Calculated properties

PBEsol gives Zr2Fe (Cmcm) a density of states within about 0.2 eV of the Fermi level of 0.862 states/eV per atom, a spin polarisation near the Fermi level of 6.86 % and a largest spin moment on one atom of 0.218 μB.
PBEsol gives Nb$_4$B$_2$SnTe (P$\bar{6}$m2, #187) (+2.4% uniaxial strain along [11-20], other dimensions held) (remark: without LO-TO splitting) a top optical phonon of 629 cm-1.
PET-MAD-S 1.6 (machine-learned potential) predicts that CuTlTe2 (I-42d) (-0.5% biaxial strain in the (001) plane) has a lowest optical phonon at the zone centre (negative if imaginary) of 43.83 cm⁻¹.
HSE12 predicts that hcp Ni (P6$_3$/mmc, #194) (+4.5% shear strain between [1-100] and [11-20]) has a density of states within about 0.2 eV of the Fermi level of 0.277 states/eV per atom, a spin polarisation near the Fermi level of -20.32 %, a largest spin moment on one atom of 1.000 μB, an energy relative to the unstrained cell of 2.296 meV/atom and a shear stress of 0.757 GPa. In experiments on unstrained Ni (Fm-3m), the ordered moment is 0.6 μB (for Ni, reduced to saturation at 0 K).
MS0 gives TlRbO (R3m, #160) an energy of formation of -0.93 eV/atom.
r²SCAN+SOC gives AgCu$_3$ScMg (R3m, #160) a volume of 15.5 Å³/atom.
SevenNet-0 (machine-learned potential) gives HfNaKF$_6$ (P312, #149) an elastic constant C44 of 10.83 GPa, a Poisson's ratio (Hill average) of 0.306, a longitudinal speed of sound in a polycrystal of 3.063 km/s, a transverse speed of sound in a polycrystal of 1.619 km/s and an elastic Debye temperature of 205.0 K.
r2SCAN predicts that wurtzite BeO (P63mc) (-1% uniaxial strain along [1-100]) has a calculated smallest direct gap of 8.603 eV. In experiments on unstrained BeO (P63mc), the band gap is 10.6 eV.
HSE03 gives GaAlNP (P3m1) a calculated band gap of 0.00 eV.
r2SCAN predicts that Zr2PtNiGe2 (P-4m2) has a volume of 18.2 Å³/atom.
r²SCAN-L predicts that Sc2GeSe (R-3m) has a density of states within about 0.2 eV of the Fermi level of 0.169 states/eV per atom and a mean Fermi velocity of 5.209 10⁵ m/s.
r2SCAN predicts that Y$_3$LaSb$_2$Se$_2$ (Pm, #6) (-1% biaxial strain in the (100) plane) (remark: without LO-TO splitting) has a top optical phonon of 188 cm-1.
HSE06 predicts that Ga$_3$B$_4$As$_7$ (R3m, #160) has a calculated smallest direct gap of 1.032 eV.
PBEsol+D3(BJ) predicts that GaNaH$_4$ (F$\bar{4}$3m, #216) (remark: doubtful) has a mean electron mass of 0.40 m_e.
PBEsol predicts that CdCu$_2$GeSeTe$_3$ (Cm, #8) (+1.5% biaxial strain in the (001) plane) has a volume of 26.8 Å³/atom.
MS1 predicts that MoP (P6$_3$/mmc, #194) has a volume of 14.4 Å³/atom. In the lab, MoP (P-6m2) shows a volume of 14.35 Å³/atom (diffraction).
N12 gives Hg$_4$BeSe$_5$ (I$\bar{4}$, #82) a volume of 26.2 Å³/atom.
r2SCAN gives AlWB$_4$ (P6/mmm, #191) a calculated band gap of 0.00 eV.
r2SCAN gives CdPd$_2$Pt$_2$ (Immm, #71) a lowest optical phonon at the zone centre (negative if imaginary) of 66.69 cm⁻¹.
PBEsol gives Zn$_2$Cd$_2$MgPbSe$_6$ (Cm, #8) a mean electron mass of 0.30 m_e.
vdW-DF3-opt2 gives GaNi$_2$Ta$_2$ (Cmmm, #65) a density of states within about 0.2 eV of the Fermi level of 0.639 states/eV per atom.
PET-OMat-S (machine-learned potential) gives ordered In$_{0.25}$Al$_{0.75}$As$_{0.25}$Sb$_{0.75}$ (R3m, #160) a volume of 29.9 Å³/atom.
HSE06 predicts that Zn$_2$AuMgSe$_4$ (I$\bar{4}$2m, #121) (-1.2% biaxial strain in the (001) plane) has a volume of 24.2 Å³/atom.
r2SCAN predicts that La2PtNiZn4 (Amm2) has a density of 8.496 g/cm³, a mean distance to the nearest neighbour of 2.605 Å, a lattice constant a of 7.538 Å, a lattice constant b of 4.141 Å, a lattice constant c of 9.933 Å and a mean distance from the Ni site to its 9 nearest neighbours of 2.683 Å.